Calculated properties

Formula & Symmetry & Case & Method & Remark & Result & experiment \\
\hline
monoclinic rubidium molybdate & - & - & DFT-PBEsol & - & mean atomic volume 19.9 Å^3/atom & volume 20.24 Å³/atom (diffraction) \\
intermetallic NiFe2Co & No. 139 & - & MEAM (force field) & doubtful: it relaxed to a cell whose proportions differ from the given one's by over 8% & frequency of the lowest Γ-point optical mode (negative values denote imaginary frequencies) 167.3 cm^-1 & - \\
Ga2AlAs3 (gallium aluminum arsenide) & No. 44 & +1% equibiaxial strain in (001) & DFT-PBEsol & without LO-TO splitting & ω_max(Γ) 350 cm^-1 & - \\
ZrSe2 (zirconium diselenide) & No. 29 & - & DFT-r2SCAN & - & total-energy difference E − E_P21/c 40.36 meV per atom & - \\
NbPCl & No. 156 & - & PBE+D3(BJ) & - & density of electronic states g(E) within roughly 0.2 eV on either side of the Fermi level 0.764 states/eV per atom; ⟨vF⟩ 3.170 10⁵ m/s & - \\
Ti2WGe6 & C222 & -3% biaxial strain in the (001) plane & DFT (LDA) & - & density of electronic states g(E) within roughly 0.2 eV on either side of the Fermi level 0.317 states/eV per atom & - \\
MgO (magnesium oxide) & No. 225 & [111] axis strained uniaxially by -1.6% & DFT-r2SCAN & - & E_strain 2.920 meV per atom; uniaxial tensile stress (negative in compression) -5.844 GPa & - \\
ordered HgS0.5Se0.5 & No. 156 & - & DFT-PBE & - & lattice constant a 4.336 Å; c lattice constant 7.100 Å; crystal density 7.357 g cm⁻³; mean NN distance 2.630 Å; shortest bond length from Se to its first coordination sphere 2.688 Å; maximum first-shell bond length around selenium 2.720 Å & - \\
ScInN2 & Pmn21 & +2.4% uniaxial strain along [001] & DFT-r2SCAN & - & frequency of the lowest Γ-point optical mode (negative values denote imaginary frequencies) 95.52 cm^-1; average high-frequency dielectric constant 6.383; zero-frequency electronic refractive index (directional average) 2.526 & - \\
InBAsSb & No. 25 & under 4.5 GPa & DFT-r2SCAN & - & mean atomic volume 21.4 Å^3/atom & - \\
wurtzite gallium nitride & - & - & DFT-PBEsol & - & static εr 10.5 & static permittivity 9 (wurtzite) \\
Bi2AgS3Br & No. 11 & [100] axis strained uniaxially by -2.4% & MS2 & - & harmonic mean of the directional hole effective masses 0.494 m_e & - \\
Mn2AlSb (manganese aluminum antimonide) & No. 4 & [001] axis strained uniaxially by +2% & DFT-PBE & - & mean atomic volume 15.4 Å^3/atom & - \\
MoWS2Se2 & No. 8 & -1% equibiaxial strain in (100) & PBE+D3(BJ) & - & mean atomic volume 18.2 Å^3/atom & - \\
NbWTe4 (niobium tungsten telluride) & - & two-dimensional (2D) nanosheet, in-plane εxx = εyy = +3% & DFT-PBE & - & E_vac − EF 4.97 eV & - \\
ordered AlAs0.25P0.75 & No. 215 & -0.75% equibiaxial strain in (111) & DFT-PBE & - & mean atomic volume 21.3 Å^3/atom & - \\
Zr2SiGeO8 & No. 8 & - & BLYP & - & me* 1.18 m_e & - \\
HfTiI8 & P2 & - & DFT (LDA) & doubtful: it includes the strain energy of another functional's geometry & formation enthalpy -1.21 eV per atom & - \\
ZrTiNbN3 & P3m1 & +1.8% shear strain between [11-20] and [0001] & rev-vdW-DF2 & - & density of electronic states g(E) within roughly 0.2 eV on either side of the Fermi level 0.396 states/eV per atom & - \\
FeF2 (iron(II) fluoride) & No. 136 & - & DFT-PBEsol & not the ground state; doubtful & lattice constant a 4.997 Å & a = 4.7 Å (tP6) \\
Mn2PI & No. 8 & - & DFT-PBEsol & doubtful: it includes the strain energy of another functional's geometry & formation enthalpy -0.17 eV per atom & - \\
andalusite (Al2SiO5) & - & [001] axis strained uniaxially by +3% & HSE06@PBE & - & computed Eg (direct) 6.618 eV & unstrained Al2SiO5 (andalusite, Pnnm): band gap 9.2 eV (300 K, normal-incidence specular reflectance) \\
PbSnO2 & P4mm & - & GLLB-SC & - & computed Eg (direct) 2.643 eV & - \\
BiNiO3 (bismuth nickelate) & No. 161 & +0.5% equibiaxial strain in (0001) & PET-OMAD-S (machine-learned potential) & - & E_strain 0.490 meV per atom; average in-plane stress (tensile positive) 1.443 GPa & - \\
Na2TaNbO6 (sodium tantalum niobium oxide) & No. 123 & -3% equibiaxial strain in (001) & PBE0@PBE & - & computed Eg (direct) 4.728 eV & - \\
intermetallic Ru2PtAg & No. 156 & +1.5% equibiaxial strain in (0001) & DFT-PBE & - & density of electronic states g(E) within roughly 0.4 eV on either side of the Fermi level 0.732 states/eV per atom & - \\
CoNi3Si8 (cobalt nickel silicide) & No. 221 & -0.5% equibiaxial strain in (001) & DFT-PBE & doubtful & density of electronic states g(E) within roughly 0.4 eV on either side of the Fermi level 0.185 states/eV per atom & - \\
SiGe & Pmma & - & DFT (LDA) & - & bulk elastic modulus 81 GPa & - \\
InTe (indium monotelluride) & No. 187 & - & PBE+D3(BJ) & - & crystal density 5.722 g cm⁻³; mean NN distance 2.824 Å; lattice constant a 4.323 Å; c lattice constant 17.39 Å; average nearest-neighbor distance at the 3-coordinate Te site 2.860 Å & InTe (tetragonal, I4/mcm): density 6.29 g/cm³ \\
ordered In0.8Ga0.2Sb & No. 160 & under 3 GPa & DFT-PBE & - & volume change -6.519 % & - \\
Hf2ZrS6 (hafnium zirconium sulfide) & - & two-dimensional (2D) nanosheet, in-plane εxx = εyy = -2% & rev-vdW-DF2 & - & harmonic mean of the directional hole effective masses 0.244 m_e & - \\
thortveitite-type Mn2P2O7 & C2/m & +1% biaxial strain in the (100) plane, other dimensions held & DFT-PBE & - & maximum atom-resolved spin moment 4.517 μB & - \\